First-principles data

| crystal | space group | case | theory | remark | result | expt. |
|---|---|---|---|---|---|---|
| hcp Mo | - | - | PBE+SOC | - | density of states within about 0.2 eV of the Fermi energy 1.343 states/eV per atom; mean carrier speed at the Fermi energy 4.941 10⁵ m/s; energy relative to bcc 438.9 meV atom⁻¹ | - |
| GaAlO3 | R3c | +2.4% uniaxial strain along [0001], other dimensions held | DFT-PBEsol | - | conduction-band effective mass 0.32 m_0 | - |
| anatase HfO₂ | - | - | MACE-MPA-0 (machine-learned potential) | - | bulk modulus B 165 GPa | HfO2 (PbCl2 type, Pnma): bulk modulus 340 GPa |
| IrPtSi₄ | #123 | shear strain of +4.5% between the [100] and [001] directions | DFT-PBEsol | - | computed band gap Eg 0.0 eV | - |
| AuBiS₂ | #38 | - | revPBE+D3(BJ) | - | density of states within about 0.2 eV of the Fermi energy 0.207 states/eV per atom; mean carrier speed at the Fermi energy 8.054 10⁵ m/s | - |
| CdF₂ | - | ultrathin sheet | DFT (LDA) | - | conduction-band effective mass 0.54 m_0 | - |
| IrRhCo₈ | #156 | +1.5% biaxial strain in (0001), no Poisson relaxation | DFT-PBE | - | net spin moment 1.4 Bohr magnetons per atom | - |
| GaAlPAs | #160 | +1% biaxial strain in (112̄0), no Poisson relaxation | DFT-PBEsol | - | E(ε) − E(0) 2.389 meV atom⁻¹; mean in-plane normal stress in the tension-positive convention 1.839 GPa | - |
| Hf₃Ti₂Ga₃ | #193 | biaxially strained by +1.2% in the (0001) plane | DFT (r2SCAN) | - | out-of-plane strain normal to (0001) -0.583 % | - |
| SrSnO₃ | #74 | biaxially strained by +1.5% in the (001) plane | DFT-PBE | - | maximum first-shell Sn–neighbour separation r_max 2.110 angstrom; out-of-plane strain normal to (001) -0.983 % | - |
| RhCo | #166 | +1.6% strain applied along the [0001] axis | MACE-MPA-0 (machine-learned potential) | - | E(ε) − E(0) 3.524 meV atom⁻¹; axial stress under uniaxial loading (tensile positive) 5.402 GPa | - |
| HfNbTi₂O₈ | #35 | - | DFT-PBE | doubtful | density of states within about 0.4 eV of the Fermi energy 0.340 states/eV per atom; spin polarization near EF 51.40 % | - |
| CoCu₃AgCd₃ | #99 | - | DFT-PBE | not the ground state | density of states within about 0.2 eV of the Fermi energy 0.560 states/eV per atom; spin polarization near EF -40.20 %; maximum local spin moment 1.422 μB | - |
| Ta3Ir2Co6Al | Cm | at 12 GPa | DFT-PBEsol | - | maximum first-shell Ta–neighbour separation r_max 3.128 angstrom; relative volume change -4.006 % | - |
| W₇Fe₆B₈ | #10 | - | DFT-PBE | - | net spin moment 0.0 Bohr magnetons per atom | - |
| BaSrHfTiO₆ | #47 | - | MACE-MPA-0+D3(BJ) (machine-learned potential) | - | bulk modulus B 172 GPa | - |
| Fe₈CN | #225 | - | DFT-PBE | - | formation energy per atom 0.0 eV per atom | - |
| CaPbSn2O6 | P4/mmm | - | MACE-MPA-0 (machine-learned potential) | - | wavenumber of the lowest-lying optical phonon at the Brillouin zone centre (negative if imaginary) -128.5 cm⁻¹ | - |
| VSiC₂ | #156 | - | PET-OMat-S (machine-learned potential) | - | stiffness matrix element C44 39.06 GPa; isotropic Poisson ratio (VRH) 0.331; longitudinal wave velocity of the polycrystalline aggregate 8.738 km s⁻¹; isotropic aggregate VS 4.389 km s⁻¹; elastic-constant Debye temperature TD 657.5 K | - |
| In₃GaN₃As | #156 | - | SevenNet-0 (machine-learned potential) | doubtful: it relaxed to a cell whose proportions differ from the given one's by over 8% | volume 17 A^3/atom | - |
| Ni5Ge3 | C2/c | -2% uniaxial strain along [001] | DFT-PBEsol | - | a 10.71 angstrom; b-axis length 6.686 angstrom; c 6.160 angstrom; D_calc 8.912 g/cm³; avg. NN distance rNN 2.361 angstrom; minimum first-shell coordination distance d_min of Ni 2.330 angstrom | - |
| CdCl2-type MgCl₂ | - | at p = 2 GPa | HSE06@PBE | - | computed band gap Eg 7.0 eV | MgCl2 (R-3m) at ambient pressure: band gap 9.2 eV |
| 3R-TaS2 | R3m | - | DFT (LDA) | - | volume 18 A^3/atom | TaS2 (Fmm2): volume 35.06 Å³/atom (diffraction) |
| HfZrNbN3 | Imm2 | +1% uniaxial strain along [100] | DFT-PBE | - | density of states within about 0.2 eV of the Fermi energy 0.313 states/eV per atom; E(ε) − E(0) 1.276 meV atom⁻¹; axial stress under uniaxial loading (tensile positive) 3.528 GPa | - |